Calculated properties

Q: What does LDA give for MnBiSe2I [No. 12]?
A: The largest spin moment on one atom is 4.619 μB.

Task: estimate the PBE result for Cd2MgHgS2Se2 [Pm] (remark: doubtful: it includes the strain energy of another functional's geometry).
Answer: energy of mixing from CdMgSSe and CdHgSSe in the P3m1 structure 4.138 meV/atom

Q: What does PBE give for Al6InGeP6As2 [P1] (far pair)?
A: The lattice constant a is 7.966 Å, the lattice constant b is 8.009 Å, the lattice constant c is 11.87 Å and the shortest distance between the two Ge atoms is 6.771 Å.

Task: estimate the PBEsol result for the (10-10) surface plane of WZ GaAs (13.9 Å film).
Answer: surface energy 0.59 J/m²
Experimentally, GaAs (F-43m) has a surface energy of 0.76 J/m² (single crystal, (110) face, double cantilever beam).

Task: estimate the LDA result for the (100) surface plane of In2GaN3 [No. 36] (10.4 Å film).
Answer: surface energy 1.73 J/m²

Task: estimate the PBEsol result for a sheet of AlN.
Answer: ionization potential 5.42 eV

Task: estimate the PBEsol result for the (0001) surface plane of InC [No. 194] (7.5 Å film).
Answer: surface energy 0.64 J/m²

Q: What does PBE give for AuBr [No. 70] (under +2% of biaxial strain in the (110) plane)?
A: The lattice constant a is 9.254 Å, the lattice constant b is 10.14 Å and the lattice constant c is 11.05 Å.

Q: What does r2SCAN+D3(BJ) give for an atomically thin sheet of SnSTe [No. 156] (2 layers)?
A: The cleavage energy is 0.34 J/m².

Task: estimate the HSE06@PBE result for ZnSnO3 [No. 12].
Answer: calculated band gap 2.35 eV
Experimentally, ZnSnO3 (R-3) has a band gap of 3.7 eV (powder, optical absorption).

Task: estimate the HSEsol result for NaCu7O4 [No. 12].
Answer: calculated widest gap near the Fermi level 2.351 eV and calculated gap between filled and empty levels 2.351 eV

Task: estimate the PBE result for the (001) surface plane of TiGe2O6 [No. 5] (5.9 Å film).
Answer: mean distance to the nearest neighbour 1.715 Å, distance between the film's outermost nuclei 4.663 Å and shortest distance between two atoms 1.646 Å

Q: What does LDA give for Ga substituting for Si (site 4 of 5) in Co4NiSi10 [C2/m] (1 in 30) (remark: doubtful: it includes the strain energy of another functional's geometry)?
A: The substitution energy is 0.37 eV.

Task: estimate the PBE result for the (11-20) surface plane of Cd3S2Se [No. 156] (4.3 Å film).
Answer: calculated smallest direct gap 2.030 eV

Q: What does PBEsol give for Mn substituting for Ni in NiCu2 [Fm-3m] (1 in 8) (remark: doubtful: the moment doesn't fit the electron count, so bands are partly filled on this k-mesh)?
A: The net spin moment of the cell is 3.836 μB and the largest spin moment on one atom is 3.576 μB.

Task: estimate the LDA (VWN) result for Ti2CdPb [No. 47].
Answer: density of states within about 0.4 eV of the Fermi level 0.948 states/eV per atom

Task: estimate the PBEsol result for the (100) surface plane of TiNbO4 [No. 44] (7.8 Å film).
Answer: surface energy 0.58 J/m²

Task: estimate the SevenNet-l3i5 (machine-learned potential) result for a zinc dopant on a copper site in RuCuAl4 [No. 97] (1 in 4).
Answer: substitution energy 0.23 eV

Q: What does PBEsol give for the (11-20) surface plane of Si3GeSn2 [No. 156] (6.2 Å film, hydrogen-capped)?
A: The ionization potential is 4.72 eV.

Task: estimate the HSE06@PBE result for the (001) surface plane of rutile ZnF2 [No. 136] (4.8 Å film).
Answer: calculated band gap 6.15 eV
Experimentally, bulk ZnF2 (P42/mnm) has a band gap of 7.0 eV.

Task: estimate the HSE06@PBE result for the (11-20) surface plane of CuPt-ordered In0.5Al0.5P [No. 160] (4.0 Å film).
Answer: ionization potential 6.17 eV

Task: estimate the HSE06 result for an atomically thin sheet of γ-InSe (2 layers).
Answer: electron affinity 4.28 eV
Measurements on InSe (layered, R3m) find an electron affinity of 4.45 eV (few layers).

Task: estimate the Stillinger-Weber (force field) result for Cd2STe [P3m1].
Answer: volume 29.1 Å³ per atom

Task: estimate the PBE result for diamond cubic Si [No. 227].
Answer: calculated widest gap near the Fermi level 0.647 eV and calculated gap between filled and empty levels 0.647 eV
Experiment gives Si (Fd-3m) a band gap of 1.1 eV (diamond cubic).